DFT results

Compound; Space group; System; Method; Remark; Result; experiment
CoOBr; No. 59; -; BEEF-vdW; -; N(E) within ~0.2 eV of EF 0.219 states/eV per atom; -
Mg5Zr4; I4/mmm; +2% biaxial strain in the (110) plane, other dimensions held; HSE; -; "N(E) within ~0.2 eV of EF 0.469 states/eV per atom; total energy per atom referenced to zero strain 7.517 meV per atom; avg. in-plane stress (+ = tension) 2.553 GPa"; -
Y3Rh2PtIn3; No. 189; -; PET-OMat-S (machine-learned potential); -; "elastic stiffness c44 42.87 GPa; Poisson's ratio νH in the Hill approximation 0.366; polycrystalline longitudinal elastic wave velocity vl 3.872 km s⁻¹; speed of sound (shear waves, polycrystal) 1.782 km s⁻¹; ΘD (elastic) 214.2 K"; -
NaLa2TlTe4; No. 10; -; PET-OMat-S (machine-learned potential); -; volume per atom 37.2 Å³ per atom; -
ordered Sr0.8Ca0.2S; No. 139; -; WC; -; volume per atom 26.0 Å³ per atom; -
CdAl7; Fm-3m; -; GGA-PBEsol; doubtful; N(E) within ~0.2 eV of EF 0.355 states/eV per atom; -
YSc2AlN4; No. 12; -; PET-OMat-S (machine-learned potential); -; min. optical phonon freq. at Γ (imag. as negative) -72.02 cm⁻¹; -
Ti2TaMoNi2; No. 99; -; BLYP; -; N(E) within ~0.2 eV of EF 1.018 states/eV per atom; -
ZrPo; No. 194; uniaxial strain ε = +1.5% along [1-100]; r²SCAN; -; volume per atom 26.3 Å³ per atom; unstrained ZrPo (P63/mmc): volume = 24.30 Å³/atom (diffraction)
Ag2Li2MoO4; No. 12; -; GGA-PBEsol; -; N(E) within ~0.2 eV of EF 0.119 states/eV per atom; -
La2Ir4Si4ON; No. 123; -; r²SCAN; -; volume per atom 16.1 Å³ per atom; -
LiCa2RuO6; No. 87; -; r2SCAN+D3(BJ)-ATM; -; "N(E) within ~0.2 eV of EF 0.317 states/eV per atom; electron spin polarization in an energy window around EF 98.44 %; max. atomic spin moment ms 0.627 μ_B"; -